Computed values

compound, symmetry, system, functional, remark, result, experiment
TiN, -, "+1% biaxial strain in the (110) plane, other dimensions held", DFT (PBEsol), -, DOS within ~0.2 eV of E_F 0.415 states/eV per atom; mean magnitude of the group velocity on the Fermi surface 7.127 10⁵ m/s; direction-averaged Drude plasma frequency 7.777 eV; ⟨ρλ⟩ (orientational average) 6.046 10⁻¹⁶ Ω m²; E_strain 4.099 meV/atom; avg. in-plane stress (+ = tension) 6.917 GPa, unstrained TiN (Fm-3m): plasma energy 7 eV
Nb, Im-3m, -, DFT (PBEsol), -, K_0 181 GPa, "bulk modulus 170.7 GPa (bcc, 298 K)"
NaCl-type SrTe, -, -, GW (G₀W₀@PBE), -, calculated band gap E_g 2.8 eV, smallest direct gap 3.6 eV (optical spectroscopy)
Hf2Pd, I4/mmm, -, revPBE, -, softest optical mode frequency at q = 0 (negative if unstable) 108.0 cm-1, -
LaScO3, P-6m2, -, rev-vdW-DF2, -, conduction-band effective mass 0.55 mₑ, -
IrCuAl2, P4/mmm, -, DFT (PBEsol), -, Debye temperature from elastic constants 408.9 K, -
CaC2, I4/mmm, +1.6% biaxial strain in the (100) plane, PET-OMAD-S (machine-learned potential), without LO-TO splitting, ω_max(Γ) 1842 cm-1, unstrained CaC2 (I4/mmm): highest zone-centre phonon 1860 cm⁻¹ (powder)
antiperovskite Sr3NSb, Pm-3m, +0.8% biaxial strain in the (111) plane, hybrid DFT (HSE06), -, calculated smallest direct gap 0.936 eV, "unstrained Sr3NSb (Pm-3m): band gap 1.15 eV (powder, diffuse reflectance)"
zinc-blende BP, F-43m, -1.2% uniaxial strain along [111], DFT (PBEsol), -, longitudinal sound speed in the polycrystalline material 11.43 km s⁻¹; transverse wave speed c_T in a polycrystalline solid 7.385 km s⁻¹; Debye temperature from elastic constants 1071 K, unstrained BP (F-43m): Debye temperature 985 K
Ca2PI, R-3m, -, PET-OMAD-S (machine-learned potential), -, Hill shear modulus 21.12 GPa; Hill-averaged Young's modulus 52.42 GPa; VRH Poisson's ratio 0.241; longitudinal sound speed in the polycrystalline material 4.227 km s⁻¹; transverse wave speed c_T in a polycrystalline solid 2.469 km s⁻¹; Debye temperature from elastic constants 266.8 K, -
TiMoSiC, P63mc, -, MACE-MPA-0 (machine-learned potential), -, K_0 166 GPa, -
KNaTe, P4/nmm, -, DFT-LDA, doubtful, reciprocal of the direction-averaged inverse hole effective mass 0.629 mₑ, -